Computed values

## NaCl-type SrTe
HSEsol results
computed VBM–CBM gap: 2.31 eV
measured: smallest direct gap 3.6 eV (optical spectroscopy)

## MgTe4Zn3 (I-42m), -0.8% [110] uniaxial strain
PBEsol results
volume: 29.2 Å³ per atom

## Ag2AuCuIn12 (Pmm2), (100) in-plane biaxial strain of -0.8%
r²SCAN results
volume: 24.3 Å³ per atom

## C2GeSi2 (R3m)
GFN1-xTB (tight binding) results
remark: doubtful: it relaxed to a cell whose proportions differ from the given one's by over 8%
lowest zone-center optical phonon frequency (negative if imaginary): -37.02 1/cm

## HfMoS2Te2 (P3m1)
LDA results
volume: 21.9 Å³ per atom

## FeO4Ti (C222)
PBEsol results
net spin moment: 0.00 μB per atom

## Al2FeMnSn2 (P-4m2), (001) in-plane biaxial strain of -1.2%
MACE-MPA-0 (machine-learned potential) results
volume: 17.2 Å³ per atom

## hcp Fe (P63/mmc), +2.25% biaxial strain in the (10-10) plane, other dimensions held
EAM (force field) results
remark: without LO-TO splitting
ω_max(Γ): 235 1/cm

## A-type O3Y2 (P-3m1)
CHGNet 0.3.0 (machine-learned potential) results
volume: 13.9 Å³ per atom
measured: O3Y2 (Ia-3): volume 15.07 Å³/atom (298 K, diffraction)

## Cd2Mg5O7 (C2/m), (001) in-plane biaxial strain of -3%
PBEsol results
lattice parameter a: 9.535 angstrom
b lattice parameter: 4.263 angstrom
length of lattice vector c: 7.060 angstrom
density: 5.358 g/cm^3
avg. NN distance rNN: 2.063 angstrom
shortest Mg nearest-neighbour distance: 2.006 angstrom

## AgLuP2Zn (P3m1)
PET-MAD-S 1.6 (machine-learned potential) results
B0: 91 GPa

## InN4Sc3 (R-3m)
PBEsol results
lattice parameter a: 3.207 angstrom
length of lattice vector c: 31.09 angstrom
density: 5.499 g/cm^3
avg. NN distance rNN: 2.246 angstrom
shortest Sc nearest-neighbour distance: 2.226 angstrom
d_max from Sc to its first coordination shell: 2.256 angstrom

## ZrVC2 (C2/m), -1.6% uniaxial strain along [100]
r²SCAN results
volume: 10.9 Å³ per atom

## CdO6Y2Zr (P2_1/c), -3% [100] uniaxial strain
HSE06@PBE results
computed VBM–CBM gap: 3.67 eV

## AsPTa2 (Imm2), +4.5% [010] uniaxial strain
rev-vdW-DF2 results
ΔE vs. the undeformed cell: 20.80 meV per atom
σ_uniaxial (tensile > 0): 9.072 GPa

## AgBiCl6Cs2 double perovskite, (111) in-plane biaxial strain of -2.4%
r²SCAN results
computed direct band gap: 3.138 eV

## Co2Fe3Mn7 (P-4m2)
PBEsol results
density: 9.173 g/cm^3
avg. NN distance rNN: 2.413 angstrom
lattice parameter a: 3.444 angstrom
length of lattice vector c: 10.22 angstrom
average distance from the Mn site to its 12 nearest neighbors: 2.428 angstrom

## AlCu (P4/mmm)
PET-OMat-S (machine-learned potential) results
remark: doubtful: it relaxed to a cell whose proportions differ from the given one's by over 8%
C44: 37.79 GPa
Poisson's ratio (Voigt–Reuss–Hill average): 0.346
longitudinal wave velocity of the polycrystalline aggregate: 5.371 km/s
transverse acoustic velocity vT in polycrystalline form: 2.608 km/s
θD from the mean sound velocity: 367.9 K

## B2 AlRh
PBEsol results
volume: 13.3 Å³ per atom

## Ba2O6SnTi (P4mm)
PBE results
density: 6.415 g/cm^3
avg. NN distance rNN: 2.149 angstrom
lattice parameter a: 5.760 angstrom
length of lattice vector c: 4.192 angstrom
shortest Sn–X distance (X any atom): 2.087 angstrom

## S2Se4Sn2Ti (P3m1), -2% [11-20] uniaxial strain
PBE+D3(BJ) results
ΔE vs. the undeformed cell: 3.284 meV per atom
σ_uniaxial (tensile > 0): -2.255 GPa

## O5Pb2Sb2 (P-3m1)
rVV10 results
formation energy per atom: -1.05 eV per atom

## In4PAs2Sb (R3m), +3% biaxial strain in the (0001) plane, other dimensions held
PBEsol results
ΔE vs. the undeformed cell: 19.27 meV per atom
mean in-plane stress (negative in compression): 3.312 GPa

## Cu7InO4 (C2/m)
PBEsol results
shortest O nearest-neighbour distance: 1.819 angstrom
d_max from O to its first coordination shell: 1.847 angstrom

## AuCu2 (P-3m1)
EAM (force field) results
volume: 13.2 Å³ per atom

## HfO4Si (P-42_1m), external pressure of 2.5 GPa
WC results
hole eff. mass (directional harmonic avg.): 2.140 m_0

## AlN4Sc2Y (Cm), (100) in-plane biaxial strain of +0.75%
r²SCAN results
lattice parameter a: 10.49 angstrom
b lattice parameter: 3.187 angstrom
length of lattice vector c: 5.693 angstrom
density: 4.619 g/cm^3
avg. NN distance rNN: 2.145 angstrom
shortest Al nearest-neighbour distance: 2.018 angstrom

## Re3Se5Te3W (P3m1)
rVV10 results
net spin moment: 0.11 μB per atom

## zincblende GeSi
PBEsol results
volume: 21.2 Å³ per atom

## full-Heusler Ga2LiRh
PET-OMAD-S (machine-learned potential) results
B0: 115 GPa

## Fe3Rh (Fm-3m), on the lattice of Fe3Al
PBEsol results
computed VBM–CBM gap: 0.00 eV

## C2Hf2N3Nb3 (Imm2)
r²SCAN results
volume: 11.3 Å³ per atom